crystal & symmetry & system & method & remark & result & expt. \\
\hline
Ta2N & P6_3/mmc, no. 194 & on the lattice of Re2N & rVV10 & - & electronic density of states near the Fermi level (within about 0.2 eV) 0.434 states/eV per atom & - \\
TiO2 & P3_221, no. 154 & -1.2% biaxial strain in the (11-20) plane & PBEsol & doubtful & hole effective mass mh* harmonically averaged over directions 1.650 m_e & unstrained TiO2 (anatase, I41/amd): hole mass 0.8 m_e (298 K) \\
Cu2S & Pn-3m & +1.5% biaxial strain in the (001) plane & r2SCAN & - & volume per atom 19.7 A^3/atom & unstrained Cu2S (P43212): volume 15.02 Å³/atom (diffraction) \\
Na2ZnPbO4 & I-4m2, no. 119 & at 3 GPa & PBEsol & - & calculated bandgap energy 0.74 eV & - \\
MgHgSbBr & R3m, no. 160 & - & LDA & - & volume per atom 32.4 A^3/atom & - \\
Rb4CuVF8 & P4/mmm, no. 123 & - & r2SCAN & - & magnetic moment per atom 0.25 μB/atom & - \\
L11 CoPt & - & spins alternating (11-20) planes & PBE & - & electronic density of states near the Fermi level (within about 0.4 eV) 1.832 states/eV per atom; highest spin magnetic moment among all atomic sites 1.503 Bohr magnetons & CoPt (CuAuI type, P4/mmm): ordered moment 1.6 μB (for Co, atomically ordered) \\
V2SeTe3 & P3m1 & - & PBE+D3(BJ) & - & D_calc 6.862 g/cm3; nearest-neighbor distance averaged over all atoms 2.617 Å; cell parameter a 3.477 Å; lattice constant c 13.03 Å; average distance from the V site to its 6 nearest neighbors 2.635 Å & - \\
CoPd2Ni3 & Amm2, no. 38 & -3.6% biaxial strain in the (001) plane & PBE & - & longest Pd–X distance (X = first-shell neighbor) 2.687 Å; strain along the (001) plane normal 4.725 % & - \\
Pd2Au3Cd2Si3 & P2/m, no. 10 & - & PET-OMat-S (machine-learned potential) & - & B0 104 GPa & - \\
zinc-blende ZnSe & F-43m & - & PBEsol & - & D_calc 5.370 g/cm3; nearest-neighbor distance averaged over all atoms 2.438 Å; cell parameter a 5.631 Å; average distance from the Se site to its 4 nearest neighbors 2.438 Å & density 5.27 g/cm³ (300 K), a = 5.668 Å (sphalerite, 298 K) \\
GeSb2Te4 & - & sheet & HSE06@PBE & - & calculated minimum direct band gap 1.218 eV & - \\
SnO & Pmn2_1, no. 31 & +0.5% biaxial strain in the (010) plane & HSE06@PBE & - & calculated minimum direct band gap 2.590 eV & unstrained SnO (P4/nmm): smallest direct gap 2.27 eV \\
ScIn2N3 & Cmc21 & +0.5% uniaxial strain along [001] & PBE & - & volume per atom 15.5 A^3/atom & - \\
SrCu2Ga & R-3m, no. 166 & +1% uniaxial strain along [0001] & PBEsol & - & electronic density of states near the Fermi level (within about 0.2 eV) 0.478 states/eV per atom; average Fermi velocity 6.265 10⁵ m/s; strain energy per atom 0.501 meV/atom; longitudinal stress in uniaxial tension (+) or compression (−) 0.890 GPa & - \\
WMn3Co4P4 & Pm & - & SevenNet-0 (machine-learned potential) & - & B0 151 GPa & - \\